trigonal TaNi2As2 in #164 / r2SCAN meta-GGA / density 9.871 g/cc / mean nearest-neighbor separation 2.360 Å / a-axis length 3.915 Å / lattice constant c 5.679 Å / mean bond length between the Ta site and its 12 nearest neighbours 2.783 Å
monoclinic NaCd2AlSe3S in #8 / MACE-MPA-0+D3(BJ) (machine-learned potential) / cell volume per atom 26.2 Å^3/atom
trigonal BaZnSbH in #156 / MACE-MPA-0+D3(BJ) (machine-learned potential) / Voigt–Reuss–Hill shear modulus 31.76 GPa / polycrystalline Young's modulus (Hill) 77.42 GPa / C11 105.5 GPa / C12 32.41 GPa / C13 24.49 GPa / C33 58.45 GPa
NiAs-type SnCu in #194 / MS2 / formation energy per atom -0.10 eV/atom
monoclinic ZrPt2Se5Te in #8 / DFT-LDA (remark: doubtful: it includes the strain energy of another functional's geometry) / formation energy per atom -0.60 eV/atom
orthorhombic Rb2ZnI3Cl in #71 / r2SCAN meta-GGA / lowest optical phonon frequency at Γ (imaginary shown as negative) -60.21 cm⁻¹ / average high-frequency dielectric constant 3.531 / static refractive index n(0) averaged over directions 1.879
triclinic AuGaTe2 in #1 / r2SCAN+D3(BJ) (remark: without LO-TO splitting) / highest-frequency Γ mode without LO–TO splitting 242 cm⁻¹
anticotunnite dilithium sulfide, -1% biaxial strain parallel to (100) / GGA-PBEsol / cell volume per atom 13.8 Å^3/atom [measured: unstrained Li2S (Fm-3m): volume = 15.62 Å³/atom (diffraction)]
Ru3Cu2Al5 in P4/mmm / mBEEF / cell volume per atom 13.0 Å^3/atom
monoclinic ordered Al0.5Ga0.5Se0.5S0.5 in #6 / DFT-LDA / hole effective mass (harmonic mean over directions) 0.362 m_e / frequency of the highest optical mode at Γ in the computed cell 431.9 cm⁻¹ / mixing energy relative to Ga2SeS and Al2SeS in the P2/m structure -21.41 meV atom⁻¹
cubic antiperovskite Li3SH / r2SCAN meta-GGA / cell volume per atom 10.8 Å^3/atom
Y3TaSe7 in Cmcm / r2SCAN+D3(BJ) (remark: doubtful) / CBM effective mass 0.50 m_e